DFT results

## rhombohedral AsSbSeTe2 in R3m, 2D sheet, 2L
DFT-LDA results
theoretical minimum direct band gap: 0.619 eV

## BC2N in P2221, (110) surface, 7.7 Å film
HSE06@PBE results
theoretical energy gap: 1.3 eV
experiment: bulk BC2N (phase not stated): band gap = 2.0 eV

## GeIBr, 2D sheet
r2SCAN meta-GGA results
E_vac − E_CBM: 3.8 eV

## rhombohedral ordered Zr0.5Ti0.5C in R-3m, (11-20) surface, 8.0-Å-thick slab
r2SCAN meta-GGA results
work function φ: 3.7 eV

## CoO, (001) surface slab, ≈12-Å-thick layer
DFT (PBEsol) results
remark: not the ground state
unit-cell edge length a: 2.956 Å
average nearest-neighbour interatomic distance: 2.028 Å
vertical height h between the lowest and highest atoms: 10.62 Å

## trigonal Ta2CN in P3m1
DFT (PBEsol) results
unit-cell edge length a: 3.233 Å
length of lattice vector c: 5.881 Å
crystallographic density Dx: 12.10 g/cm3
average nearest-neighbour interatomic distance: 2.030 Å
minimum interatomic distance: 2.027 Å

## orthorhombic ordered Cd0.5Zn0.5O in Pmc2_1
DFT (PBE) results
E_f: -1.2 eV per atom

## rhombohedral LiRuF6 in R-3
DFT (PBE) results
remark: doubtful
unit-cell edge length a: 5.301 Å
experiment: a = 5.074, c = 13.524 Å (299 K, synchrotron powder XRD)

## t-ZrO2, tantalum dopant on a zirconium site, 1 of 8 replaced
DFT (PBEsol) results
net spin magnetisation per cell: 0.904 μ_B
maximum atom-resolved spin moment: 0.276 μ_B

## akimotoite (MgSiO3) in R-3, (0001) surface, 18.3-Å-thick slab
PBEsol+D3 results
IP: 4.9 eV

## trigonal Si2CGe in P3m1
DFT (PBEsol) results
unit-cell edge length a: 3.418 Å
length of lattice vector c: 11.90 Å
crystallographic density Dx: 3.886 g/cm3
average nearest-neighbour interatomic distance: 2.061 Å
minimum interatomic distance: 1.898 Å

## monoclinic TaNb2C3 in P2/m, neutral vacant tantalum site, 24 atoms/cell
r2SCAN meta-GGA results
average displacement of first-nearest-neighbor atoms away from the defect site: 0.060 Å
largest host-atom relaxation distance: 0.099 Å

## trigonal ordered AlTe0.25Se0.25S0.5 in P3m1, neutral sulfur antisite on the tellurium site, 72-atom cell, μi = μi(pure element)
DFT-LDA results
remark: doubtful: it includes the strain energy of another functional's geometry
defect formation energy: -1.9 eV

## hexagonal Mn2P in P-62m, (10-10) surface, 10.4-Å-thick slab
DFT (PBEsol) results
work function φ: 4.4 eV

## Ge2STe in Cm
PET-OMAD-S (machine-learned potential) results
E_f: -0.2 eV per atom

## tetragonal Ag4WO4 in I4/mmm, (001) surface, 4.8-Å-thick slab
r2SCAN meta-GGA results
IP: 5.4 eV

## trigonal ordered Zr0.5Ti0.5S2 in P-3m1, vanadium dopant on a titanium site, 1 of 4 replaced
rVV10+U results
remark: doubtful: the moment doesn't fit the electron count, so bands are partly filled on this k-mesh
net spin magnetisation per cell: 1.732 μ_B
maximum atom-resolved spin moment: 1.768 μ_B

## orthorhombic La2OS2 in Pnma, (010) surface, 8.1-Å-thick slab
PBE+D3(BJ) results
E_vac − E_CBM: 1.9 eV

## trigonal PtSeTe in P3m1, (11-20) surface, 9.8-Å-thick slab
r2SCAN meta-GGA results
remark: doubtful: it includes the strain energy of another functional's geometry
surface energy per unit area: 0.9 J m⁻²

## tetragonal PbSi4Ge5 in I-4m2, (100) surface, 6.1-Å-thick slab
DFT (PBE) results
remark: doubtful: the cells may differ in a second way, such as a distortion that only some of them made, so their differences needn't come from the stated change
work function φ: 4.3 eV

## rhombohedral ordered In0.5Al0.5N in R3m, (11-20) surface, 9.9-Å-thick slab
DFT-LDA results
E_vac − E_CBM: 4.4 eV

## Al2SeS in R3m
PBE+D3(BJ) results
theoretical minimum direct band gap: 2.446 eV

## rhodochrosite (MnCO3), neutral oxygen interstitial, 40-atom cell, μi = μi(pure element)
r2SCAN meta-GGA results
defect formation energy: 2.6 eV

## trigonal ordered In0.5Ga0.5Sb0.5As0.5 in P3m1, selenium dopant on an antimony site, x_Se = 11.1%
DFT-LDA results
unit-cell edge length a: 4.253 Å
length of lattice vector c: 7.047 Å
⟨d⟩ from the doped site to its 4 NNs: 2.656 Å
volumetric strain based on volume per atom: -0.565 %